DFT results

Task: estimate the DFT-HSE06 result for Zn<sub>2</sub>Ni<sub>6</sub>Ge (space group P-62m).
Answer: calculated bandgap energy 0.0 eV

Task: estimate the DFT (LDA) result for Cu<sub>4</sub>Au<sub>2</sub>Pt<sub>3</sub> (space group C2/m) (remark: doubtful: it includes the strain energy of another functional's geometry).
Answer: E<sub>f</sub> -0.1 eV per atom

Task: estimate the r2SCAN+SOC result for a gold dopant on a silver site (AuAg) in AgSrSi (space group I-4m2) (1 in every 10 substituted) (remark: doubtful: it includes the strain energy of another functional's geometry).
Answer: substitutional energy -1.0 eV

Task: estimate the B3PW91 result for Mn substituting for Sb (5-fold site) in stibnite Sb2S3 (space group Pnma) (1 in 16) (remark: doubtful).
Answer: calculated width of the largest electronic gap close to E<sub>F</sub> 1.198 eV
Measurements on undoped Sb2S3 (orthorhombic stibnite, Pnma) find a band gap of 1.7 eV (single crystal, optical absorption).

Q: What does PET-OMAD-S (machine-learned potential) give for the (010) facet of Rh<sub>3</sub>Mg<sub>2</sub>Si (space group Cmmm) (6.3 Å thick layer)?
A: The surface formation energy is 1.9 J/m2.

Q: What does optB88-vdW give for a gallium dopant on a titanium site (GaTi) in TiNaCsO<sub>3</sub> (space group Cmcm) (1 in every 8 substituted)?
A: The total magnetization of the cell is 1.001 Bohr magnetons and the highest spin magnetic moment among all atomic sites is 0.511 Bohr magnetons.

Task: estimate the DFT-r2SCAN result for NaLiTeF6 (space group P312).
Answer: E<sub>f</sub> -2.5 eV per atom

Task: estimate the DFT-PBEsol result for a neutral nitrogen vacancy defect (VN) in Al<sub>4</sub>GaNAs<sub>4</sub> (space group Cm) (50 atoms/cell).
Answer: calculated electronic gap between occupied and empty levels 0.000 eV

Q: What does DFT-r2SCAN give for Ba6Pt2Au (space group P-31m)?
A: The volume per atom is 48 Å^3/atom.

Task: estimate the DFT-PBEsol result for a neutral Mg vacancy in CaMg2Pt9 (space group R-3m) (36-atom cell, from the pure elements) (remark: doubtful: it relaxed to a cell whose proportions differ from the given one's by over 8%).
Answer: formation enthalpy 2.7 eV

Task: estimate the vdW-DF3-opt1 result for the (010) surface of Y2Rh2In (space group Immm) (5.8 Å film) (remark: doubtful: it includes the strain energy of another functional's geometry).
Answer: surface formation energy 1.6 J/m2

Q: What does r2SCAN+rVV10 give for the (100) surface of Sr2NiO3Cl (space group P4/nmm) (7.6 Å film) (remark: doubtful: it includes the strain energy of another functional's geometry)?
A: The surface formation energy is 1.0 J/m2.

Task: estimate the v2-sregTM result for a (110)-oriented film of Y<sub>5</sub>Te (ca. 13 Å thick).
Answer: work function 3.1 eV

Task: estimate the DFT-HSE06 result for the (010) facet of Ru<sub>2</sub>GdB<sub>2</sub> (space group Fddd) (6.7 Å thick layer).
Answer: calculated bandgap energy 0.0 eV

Q: What does DFT-HSE06 give for a cadmium dopant on a magnesium site (CdMg) in Y<sub>3</sub>Mg<sub>4</sub>Sr (space group P4/mmm) (1 in every 16 substituted)?
A: The density of states N(E) averaged over approximately E<sub>F</sub> ± 0.4 eV is 0.770 states/eV per atom.

Q: What does DFT-PBEsol give for the (101) facet of AlAu<sub>4</sub>Y<sub>5</sub> (space group P4/mmm) (3.5 Å thick layer)?
A: The density of states N(E) averaged over approximately E<sub>F</sub> ± 0.2 eV is 1.280 states/eV per atom.

Q: What does HISS give for ordered In<sub>0.75</sub>Ga<sub>0.25</sub>Se<sub>0.75</sub>S<sub>0.25</sub> (space group Pmc2<sub>1</sub>)?
A: The CBM effective mass is 0.17 m_0.

Task: estimate the DFT-PBEsol result for AlMg<sub>5</sub>Ca<sub>6</sub> (space group C2/m).
Answer: cell parameter a 9.524 Å, lattice parameter b 16.40 Å and unit-cell parameter c 5.456 Å

Task: estimate the DFT (LDA) result for the (100) facet of ordered Hg<sub>0.2</sub>Zn<sub>0.8</sub>S<sub>0.6</sub>Se<sub>0.4</sub> (space group Imm2) (3.9 Å thick layer).
Answer: electron affinity 3.7 eV

Task: estimate the DFT-r2SCAN result for Pb<sub>2</sub>Sn<sub>2</sub>TiTa<sub>11</sub> (space group C2).
Answer: volume per atom 19 Å^3/atom

Task: estimate the DFT-HSE06 result for the (010) facet of Au<sub>3</sub>Pd<sub>2</sub>La<sub>3</sub> (space group Cmcm) (10.5 Å thick layer).
Answer: work function 2.8 eV

Task: estimate the DFT-HSE06 result for ZnTi<sub>3</sub>C<sub>2</sub> MAX phase.
Answer: density of states N(E) averaged over approximately E<sub>F</sub> ± 0.4 eV 0.304 states/eV per atom

Q: What does DFT-PBEsol give for a neutral Sn-on-Sb antisite in AuSnSb (space group P3m1) (27-atom cell, from the pure elements)?
A: The formation enthalpy is -0.1 eV.

Q: What does DFT-HSE06 give for a selenium dopant on a tellurium site (SeTe) (site 1 of 5) in ordered Mg<sub>0.4</sub>Cd<sub>0.4</sub>Zn<sub>0.2</sub>Te (space group Cm) (1 in every 15 substituted) (remark: doubtful: it includes the strain energy of another functional's geometry)?
A: The substitutional energy is -0.6 eV.

Q: What does DFT-PBEsol give for the (001) facet of CrRaS<sub>2</sub> (space group P4/nmm) (9.1 Å thick layer)?
A: The density of states N(E) averaged over approximately E<sub>F</sub> ± 0.2 eV is 0.146 states/eV per atom, the DOS spin polarization near E<sub>F</sub> is 63.79 % and the highest spin magnetic moment among all atomic sites is 3.233 Bohr magnetons.

Q: What does DFT-r2SCAN give for Ti7Cr6 (space group R-3m)?
A: The density of states N(E) averaged over approximately E<sub>F</sub> ± 0.4 eV is 1.167 states/eV per atom.

Task: estimate the DFT-r2SCAN result for an indium dopant on a copper site (InCu) in 2H-AlCuO<sub>2</sub> (space group P6<sub>3</sub>/mmc) (1 in every 8 substituted).
Answer: cell parameter a 2.847 Å, unit-cell parameter c 11.58 Å, average distance from the dopant site to its 2 nearest neighbors 2.159 Å and ΔV/V (per-atom volumes) 2.666 %

Task: estimate the PBEsol+D3 result for an antimony dopant on a cadmium site (SbCd) in hawleyite (CdS) (1 in every 16 substituted) (remark: doubtful: it includes the strain energy of another functional's geometry).
Answer: substitutional energy 2.9 eV

Task: estimate the PET-MAD-S 1.6+D3(BJ) (machine-learned potential) result for a sheet of W2S3Te (space group C2/m) (4 layers).
Answer: cleaving energy 0.5 J/m2

Q: What does DFT-PBEsol give for the neutral potassium self-interstitial (K<sub>i</sub>) in MnKSbCl<sub>6</sub> (space group P312) (27 atoms/cell)?
A: The total magnetization of the cell is 14 Bohr magnetons and the highest spin magnetic moment among all atomic sites is 4.372 Bohr magnetons.

Task: estimate the DFT-HSE06 result for antiperovskite SnSr<sub>3</sub>O.
Answer: volume per atom 27 Å^3/atom

Task: estimate the DFT-r2SCAN result for the (10-11) facet of Ga<sub>2</sub>InAu<sub>4</sub> (space group R-3m) (7.3 Å thick layer).
Answer: work function 4.6 eV